First-principles data

We ran r2SCAN on ZrSrO2S [P4mm] and found that its ΔH_f is -3.2 eV/atom.
When Sn2Al2Se3S [Fmm2] is calculated with PET-MAD-S 1.6 (machine-learned potential), the ΔH_f is -0.7 eV/atom.
When Mg2ScWS6 [R3] is calculated with SCAN+rVV10 (remark: doubtful: it includes the strain energy of another functional's geometry), the ΔH_f is -1.3 eV/atom.
When Hg3CdSe3Te [R3m] is calculated with LDA, the ΔH_f is -0.2 eV/atom.
We ran HSE06 on CdGaInO4 [Imma] (remark: doubtful: it includes the strain energy of another functional's geometry) and found that its ΔH_f is -1.6 eV/atom.
We ran HSE06 on B4PBiSb2 [R3m] (remark: doubtful: it includes the strain energy of another functional's geometry) and found that its ΔH_f is 0.4 eV/atom.
We ran LDA on In3HfSc2 [P4/mmm] and found that its ΔH_f is -0.5 eV/atom.
When Ta2Ru [I4/mmm] is calculated with WC, the ΔH_f is -0.3 eV/atom.
When Cd2SeTe [P4/mmm] is calculated with r2SCAN, the ΔH_f is -0.5 eV/atom.
When PbB2S4 [I422] is calculated with SCAN (remark: doubtful: it includes the strain energy of another functional's geometry), the ΔH_f is -0.6 eV/atom.
When LuGe2TaO8 [I-4] is calculated with HSE06 (remark: doubtful: it includes the strain energy of another functional's geometry), the ΔH_f is -2.5 eV/atom.
We ran HSE06 on Al2PdAgTa2 [C2/m] and found that its ΔH_f is -0.3 eV/atom.
When Pb2SrTl2Se4 [C2/m] is calculated with PBEsol, the ΔH_f is -0.7 eV/atom.
When HfAl2N [Immm] is calculated with PBEsol, the ΔH_f is -0.6 eV/atom.
We ran r2SCAN on PtRu2Ta [I-4m2] and found that its ΔH_f is -0.4 eV/atom.
We ran LDA on Lu4O [Pm-3m] and found that its ΔH_f is -1.2 eV/atom.
We ran r2SCAN on AcRbSe2 [P63/mmc] and found that its ΔH_f is -2.1 eV/atom.
We ran r2SCAN on GaY [Cmcm] and found that its ΔH_f is -0.8 eV/atom. Experiment gives GaY (Cmcm) a formation enthalpy of -140 kJ/mol, or -0.74 eV/atom (powder, high-temperature direct synthesis calorimetry).
When WTiHf [Imma] is calculated with PET-OMat-S (machine-learned potential), the ΔH_f is 0.0 eV/atom.
We ran SevenNet-0 (machine-learned potential) on germanium diselenide [P3121] and found that its ΔH_f is -0.2 eV/atom. In the lab, GeSe2 (phase not stated) shows a formation enthalpy of -93.2 kJ/mol (298.15 K).
We ran PET-OMat-S (machine-learned potential) on Cd2Hg2S3Te [R3m] and found that its ΔH_f is -0.4 eV/atom.
We ran rSCAN on Ni3IrY2 [R-3m] (remark: doubtful: it includes the strain energy of another functional's geometry) and found that its ΔH_f is -0.5 eV/atom.
When Lu3Si2N3O4 [I-4m2] is calculated with LDA (remark: doubtful: it includes the strain energy of another functional's geometry), the ΔH_f is -2.6 eV/atom.
When BaCaAlAu2 [I-4m2] is calculated with r2SCAN, the ΔH_f is -0.6 eV/atom.
When Y6Cu2AlIn3 [I4mm] is calculated with r²SCAN+SOC, the ΔH_f is -0.5 eV/atom.
When CuRh [Amm2] is calculated with AM05, the ΔH_f is 0.1 eV/atom.
We ran r²SCAN+rVV10 on ZrGa2Ge [I4/mmm] and found that its ΔH_f is -0.4 eV/atom.
When Al6Zn2Co [P-62m] is calculated with LDA, the ΔH_f is -0.2 eV/atom.
We ran SCAN+rVV10 on SnCdK2S4 [I-4] and found that its ΔH_f is -1.0 eV/atom.
We ran MACE-MPA-0 (machine-learned potential) on HgZn4MgO6 [C2] and found that its ΔH_f is -1.4 eV/atom.
When TaAlPb2O6 [Fm-3m] is calculated with r2SCAN, the ΔH_f is -2.5 eV/atom.
We ran PBEsol on InLaSe3 [P21/m] and found that its ΔH_f is -1.2 eV/atom.